## B₇As₃Sb₄ (space group R3), -3.6% equibiaxial strain in (0001), other strain components zero
HSEsol results
calculated minimum direct energy gap: 2.279 eV

## yttrium copper oxide YCuO₃ (space group R3̄c), +1.6% equibiaxial strain in (0001), other strain components zero
DFT-HSE06 results
density of states within about 0.2 eV of the Fermi energy: 0.175 states/eV per atom
elastic strain energy: 7.727 meV per atom
⟨σ∥⟩ (tension positive): 6.996 GPa

## Ga₃Ca₂Sr₂GeN₄ (space group Pm)
DFT-r2SCAN results
remark: doubtful: it includes the strain energy of another functional's geometry
formation enthalpy: -0.78 eV per atom

## yttrium copper selenide Y₂Cu₂Se (space group P6̄m2), at the lattice parameters of Y₂Cu₂Te
OFR2 results
density of states within about 0.2 eV of the Fermi energy: 0.581 states/eV per atom

## InAl4As4Sb (space group I-4m2)
DFT-r2SCAN results
harmonic mean of the directional hole effective masses: 0.223 m_e
modulus of rigidity (Hill average): 38.17 GPa
Hill-averaged Young's modulus: 96.39 GPa
elastic stiffness c11: 126.7 GPa
elastic stiffness c12: 26.66 GPa

## Mg2TiPb (space group P4/mmm)
DFT-PBEsol results
elastic stiffness c13: 35.21 GPa
elastic stiffness c33: 117.4 GPa
elastic stiffness c44: 49.77 GPa
VRH Poisson's ratio: 0.230
longitudinal sound velocity vl (polycrystalline): 4.470 km/s
transverse wave speed cT in a polycrystalline solid: 2.648 km/s

## WSe₂F₂ (space group Cmcm)
SCAN results
calculated minimum direct energy gap: 0.998 eV

## Mg3Cu4In (space group I4/mmm)
DFT-PBEsol results
density of states within about 0.2 eV of the Fermi energy: 0.234 states/eV per atom
modulus of rigidity (Hill average): 47.73 GPa
Hill-averaged Young's modulus: 120.6 GPa
elastic stiffness c11: 170.1 GPa
elastic stiffness c12: 16.39 GPa
elastic stiffness c13: 69.39 GPa

## intermetallic CaCoSn₂ (space group P4/nmm), P = 6 GPa
DFT (LDA) results
calculated VBM–CBM gap: 0.00 eV

## zirconium palladium silicide ZrPdSi (space group Pnma)
DFT-r2SCAN results
modulus of rigidity (Hill average): 97.74 GPa
Hill-averaged Young's modulus: 246.5 GPa
VRH Poisson's ratio: 0.261
longitudinal sound velocity vl (polycrystalline): 6.302 km/s
transverse wave speed cT in a polycrystalline solid: 3.585 km/s
Debye temperature (elastic): 466.7 K

## intermetallic RuNiCoGa (space group F4̄3m)
HISS results
density of states within about 0.2 eV of the Fermi energy: 0.500 states/eV per atom
spin polarisation of the electronic states near the Fermi level: -68.28 %
highest spin magnetic moment among all atomic sites: 1.855 Bohr magnetons

## Co3N2 (space group I4/mmm)
OFR2 results
magnetic moment: 0.18 μB per atom

## indium tin antimonide InSnSb (space group I4mm)
DFT-PBEsol results
volumetric mass density: 7.500 g/cm3
mean nearest-neighbour distance: 3.200 angstrom
cell length a: 3.649 angstrom
lattice parameter c: 11.81 angstrom
average distance from the Sb site to its 12 nearest neighbors: 3.359 angstrom

## In₂Mg₂O₃Te₂ (space group P3̄m1)
r²SCAN+D3(BJ) results
atomic volume: 18.2 Å^3/atom

## Mg₂TeSO₈ (space group P4̄m2)
SevenNet-l3i5 (machine-learned potential) results
formation enthalpy: -1.63 eV per atom

## thallium zinc fluoride Tl₂ZnF₄ (space group I4/mmm), (001) in-plane biaxial strain of +2%
WC results
calculated minimum direct energy gap: 3.650 eV

## TiWS₂Se₂ (space group P6̄m2)
DFT (LDA) results
formation enthalpy: -1.05 eV per atom

## Hg₄P₆N₁₂O (space group I4̄3m)
DFT-PBEsol results
harmonic mean of the directional hole effective masses: 2.307 m_e

## barium strontium nickel oxide Ba₃SrNi₄O₈ (space group Imm2), uniaxial ε_[001] = +1%, ε⊥ = 0
DFT-r2SCAN results
elastic strain energy: 0.623 meV per atom
uniaxial tensile stress (negative in compression): 1.630 GPa

## lanthanum yttrium oxide (space group Imma), (100) in-plane biaxial strain of +1%
DFT-HSE06 results
calculated VBM–CBM gap: 5.12 eV

## calcium zinc aluminum silicide Ca₂Zn₄AlSi₃ (space group C222)
DFT-HSE06 results
calculated VBM–CBM gap: 0.00 eV

## strontium calcium tungsten oxide SrCaWO₅ (space group P1)
DFT-r2SCAN results
cell length a: 4.411 angstrom
unit-cell edge length b: 5.747 angstrom
lattice parameter c: 6.144 angstrom
volumetric mass density: 5.013 g/cm3
mean nearest-neighbour distance: 1.986 angstrom

## SrSn3Ti4O12 (space group Amm2), -1.5% uniaxial strain along [010]
PET-OMat-S (machine-learned potential) results
elastic strain energy: 1.186 meV per atom
uniaxial tensile stress (negative in compression): -1.751 GPa

## Y₅P₄S (space group Immm)
DFT-HSE06 results
formation enthalpy: -2.00 eV per atom

## Ca3LaSe4 (space group Cmmm)
DFT-PBEsol results
formation enthalpy: -2.01 eV per atom

## boron subphosphide (space group R3̄m)
DFT-PBEsol results
remark: without LO-TO splitting
highest Γ-point phonon frequency: 1057 cm^-1

## sodium molybdenum thallium fluoride NaMoTl₂F₆ (space group Fm3̄m)
DFT-HSE06 results
cell length a: 8.708 angstrom
volumetric mass density: 6.455 g/cm3
mean nearest-neighbour distance: 2.285 angstrom
experiment: a = 8.649 Å (diffraction), density = 6.45 g/cm³ (elpasolite, powder)

## barium magnesium zinc antimonide Ba₃Mg₄Zn₂Sb₆ (space group P31m), uniaxial strain ∥ [112̄0]: -0.8%
DFT-PBEsol results
CBM effective mass: 0.30 m_e

## intermetallic BaAu₂Al₂ (space group P4/nmm)
DFT-r2SCAN results
atomic volume: 22.7 Å^3/atom

## C₁₀F₈ (space group P2₁/c), P = 1 GPa
HSE06+D3(BJ) results
minimum optical phonon frequency ω_min at the Γ point (imaginary modes negative): 29.60 cm^-1

## SnCdNa₂SSe₃ (space group Cm)
DFT-PBEsol results
formation enthalpy: -0.69 eV per atom

## potassium ruthenium oxide KRuO₃ (space group P2₁/c), +1% equibiaxial strain in (001), other strain components zero
optPBE-vdW results
magnetic moment: 0.20 μB per atom